Computed values

PtPdSi2 (Pmc21), (010) surface, 5.9 Å film by DFT-PBE (remark: doubtful: it includes the strain energy of another functional's geometry) → specific surface energy 1.95 J/m²
monoclinic AgCuPO4 (P21/c, No. 14), neutral Ag vacancy defect (Vac(Ag)), pure-element reservoirs, 28-atom supercell by PET-OMat-S (machine-learned potential) → formation enthalpy 0.68 eV
rhombohedral magnesium silicon nitride(11-20) surface (R-3m, No. 166), 8.5 Å thick film by r²SCAN+rVV10 → EA 1.98 eV
monoclinic HfSi3O8 (C2/m, No. 12), neutral Si vacancy defect (Vac(Si)) (site 2 of 2), 24 atoms/cell by DFT-PBE (remark: doubtful) → theoretical largest gap near EF 3.908 eV
trigonal molybdenum phosphide (P3m1, No. 156), substitutional As on the P site (As(P)), (0001)-oriented, in-plane biaxial strain of -0.8%, 1 of 18 sites doped by DFT-PBEsol (remark: doubtful: it includes the strain energy of another functional's geometry) → substitution energy 1.17 eV
orthorhombic CdHg2ZnS2Se2 (Pmm2, No. 25) by DFT-PBEsol → energy relative to the composition-weighted average of Cd3ZnS2Se2 and Hg3ZnS2Se2 in their Pmm2 forms 1.592 meV atom⁻¹
trigonal Mo4S5Se3 (P3m1, No. 156), neutral Mo antisite on the Se site (Mo(Se)) (site 3 of 3), pure-element reservoirs, 36-atom supercell by PET-OMat-S (machine-learned potential) (remark: doubtful: it includes the strain energy of another functional's geometry) → formation enthalpy 4.26 eV
orthorhombic Cs2PtH3F3(110) surface (Fmm2, No. 42), 12.4 Å thick film by DFT-r2SCAN → theoretical bandgap 2.97 eV
Al2AsSb (P3m1), (11-20) surface, 6.3 Å film by DFT-r2SCAN → specific surface energy 0.65 J/m²
zinc-blende aluminum phosphide(110) surface (F-43m, No. 216), 15.5 Å thick film by DFT-PBE (remark: doubtful: it includes the strain energy of another functional's geometry) → specific surface energy 0.93 J/m²
orthorhombic SnGe7 (Pmm2, No. 25), substitutional Bi on the Sn site (Bi(Sn)), 1-in-4 replacement by DFT-PBE → theoretical energy gap between occupied and unoccupied states 0.000 eV
tetragonal CsLiBr2 (P4/nmm, No. 129) by DFT-PBEsol → volume per atom 32.2 Å³/atom
monoclinic SrZn2N2(110) surface (P2/m, No. 10), 7.6 Å thick film by DFT-PBEsol → avg. NN distance rNN 2.041 Å, distance between the top and bottom atomic planes of the slab 5.197 Å, minimum nearest-neighbour distance 1.880 Å
trigonal ScGe2SbTe5 (P3m1, No. 156), neutral Ge antisite on the Te site (Ge(Te)) (next to 6 Ge), pure-element reservoirs, 36-atom supercell by DFT-PBEsol (remark: doubtful: it includes the strain energy of another functional's geometry) → formation enthalpy 1.50 eV
wurtzite BeTe (P63mc), neutral Be vacancy, 48-atom cell by DFT-PBEsol → average outward displacement of the defect's nearest neighbors -0.076 Å, max. displacement of host atoms 0.101 Å
rhombohedral SnSiGe2(11-20) surface (R3m, No. 160), film thickness: 8.4 Å, termination: H by optB86b-vdW (remark: doubtful: it includes the strain energy of another functional's geometry) → γ (relative to bulk and molecular H2) 0.379 J/m²
cubic HgMnO3 (Pm-3m, No. 221), neutral Hg antisite on the Mn site (Hg(Mn)), 40 atoms/cell by DFT (LDA) (remark: doubtful) → density of states within about 0.4 eV of the Fermi energy 0.459 states/eV per atom, near-EF spin polarization 59.26 %
α-quartz silica (P3121, No. 152) by PET-OMat-S (machine-learned potential) → volume per atom 13.3 Å³/atom [observed: volume = 12.56 Å³/atom (diffraction)]
tungsten disulfide, substitutional In on the W site (In(W)) in a sheet, 1-in-12 replacement by DFT-r2SCAN → theoretical largest gap near EF 0.783 eV, theoretical energy gap between occupied and unoccupied states 0.000 eV
NiAs-type chromium antimonide(11-20) surface, 8.0 Å thick film by DFT-PBE → net magnetization 1.50 Bohr magnetons per atom
GeSb2Te4 (R-3m), (10-11) surface, 3.7 Å film by DFT-PBEsol → avg. NN distance rNN 2.880 Å, distance between the top and bottom atomic planes of the slab 3.897 Å, minimum nearest-neighbour distance 2.839 Å
orthorhombic TaNb2MoAl12 (Pmmm, No. 47), neutral Mo antisite on the Nb site (Mo(Nb)), pure-element reservoirs, 32-atom supercell by rev-vdW-DF2 (remark: doubtful: it includes the strain energy of another functional's geometry) → formation enthalpy 0.72 eV
SnZnTe2 (R3m), Hg substituting for Zn, 1 in 7 by PBE+D3 → theoretical largest gap near EF 0.400 eV, theoretical energy gap between occupied and unoccupied states 0.400 eV
MgTe, (001) film, about 12 Å thick, with Se for the outermost Te by r²SCAN+SOC → EA 3.43 eV